Computed values

| Formula | Space group | Case | Method | Remark | Result | measured |
|---|---|---|---|---|---|---|
| AgGaSe₂ | Pmn2₁ | - | MACE-MPA-0 (machine-learned potential) | - | volume 26.4 Å3/atom | AgGaSe2 (I-42d): volume = 24.26 Å³/atom (diffraction) |
| MnFe₃Co₃ | Fmm2 | uniaxial strain ∥ [010]: -1.2% | r2SCAN | - | DOS near E_F (about ±0.2 eV) 0.539 states/eV per atom; spin polarisation in the vicinity of the Fermi level -42.48 %; highest spin magnetic moment among all atomic sites 3.301 μ_B; E_strained − E_unstrained 1.491 meV atom⁻¹; uniaxial stress σ (positive in tension) -3.454 GPa | - |
| Ge₂Se₅ | C2/m | - | evGW0@r2SCAN | - | calculated energy gap 1.57 eV | - |
| Cs₄AuH₃ | Pmm2 | - | r2SCAN | - | relative energy vs. Pmmm ordering 0.002 meV atom⁻¹ | - |
| NbMoTi₂O₈ | C222 | biaxially strained by -3% in the (001) plane | r2SCAN | doubtful: the average over energy may be far from the value at the Fermi level itself, and can even change the other way | DOS near E_F (about ±0.4 eV) 0.229 states/eV per atom | - |
| ordered Hg₀.₇₅Zn₀.₂₅S₀.₅Se₀.₅ | P3m1 | uniaxial strain ∥ [11̄00]: +1% | r2SCAN | - | mean transverse strain ε_trans -0.369 % | - |
| In2S3 | Cc | -1.5% uniaxial strain along [010] | r2SCAN | - | electron band mass 0.24 m_0 | - |
| Nb₂CoTa₅ | Imm2 | - | BEEF-vdW | - | DOS near E_F (about ±0.2 eV) 0.998 states/eV per atom | - |
| Ni₂Se₃ | Cmcm | - | HSE06 | doubtful: it includes the strain energy of another functional's geometry | ΔE_f -0.40 eV atom⁻¹ | - |
| ordered NaZnAs₀.₅P₀.₅ | P4̄m2 | - | PET-OMAD-S (machine-learned potential) | - | ΔE_f -0.23 eV atom⁻¹ | - |
| CrPd2O6 | C2/m | spins alternating (010) planes | rev-vdW-DF2 | - | total magnetic moment per atom 0.00 μ_B/atom | - |
| Ga₄Al₃N₂As₅ | Imm2 | - | LAK | doubtful: it includes the strain energy of another functional's geometry | ΔE_f -0.36 eV atom⁻¹ | - |